Simulation summary

When Mo5Nb in Cmmm (+1% biaxial strain parallel to (001)) is calculated with PBEsol, the average volume per atom is 15.8 Å^3/atom.
When Ba2MgIrO6 in Fm-3m (on the lattice of Sr2MgIrO6) is calculated with PBE, the calculated energy band gap is 0.00 eV.
When Ba2GaO6Os in Fm-3m is calculated with LAK (remark: not the ground state; doubtful: a missing or small moment may come from starting with too little spin, or none), the average volume per atom is 13.2 Å^3/atom.
We ran SevenNet-l3i5 (machine-learned potential) on Co4AgCu3 in I4/mmm (+2.4% uniaxial strain along [001], other dimensions held) and found that its ΔE vs. the undeformed cell is 5.335 meV/atom and its applied uniaxial stress (σ > 0 for tension) is 5.709 GPa.
When a two-dimensional crystal of BiGe2S5Sb (+2.25% equibiaxial in-plane strain) is calculated with PW91, the calculated minimum direct band gap is 0.819 eV.
We ran rSCAN on WV3O8 in Pmmm (remark: doubtful: it includes the strain energy of another functional's geometry) and found that its E_f is -2.53 eV/atom.
When GaAl in R-3m (-3% biaxial strain in the (0001) plane) is calculated with rSCAN (remark: doubtful: the k-mesh, or the interpolation on it, may be too coarse), the average volume per atom is 16.7 Å^3/atom.
We ran MACE-MPA-0 (machine-learned potential) on C2N3Nb4Ta in P-6m2 and found that its frequency of the lowest Γ-point optical mode (negative values denote imaginary frequencies) is 65.26 cm⁻¹.
We ran HSE06@PBE on ordered Ge0.5Si0.5O2 in C2 (under 12 GPa) and found that its calculated energy band gap is 6.15 eV.
When AsB in P-6m2 is calculated with GFN1-xTB (tight binding), the directionally averaged hole effective mass (harmonic mean) is 0.189 m_e.
When N2SrZr in R-3m is calculated with rev-vdW-DF2, the bulk elastic modulus is 154 GPa.
We ran MACE-MPA-0 (machine-learned potential) on hcp Co in P63/mmc ([0001] axis strained uniaxially by +1%) and found that its average volume per atom is 10.9 Å^3/atom. When unstrained Co (P63/mmc) is measured, the volume is 11.08 Å³/atom (diffraction).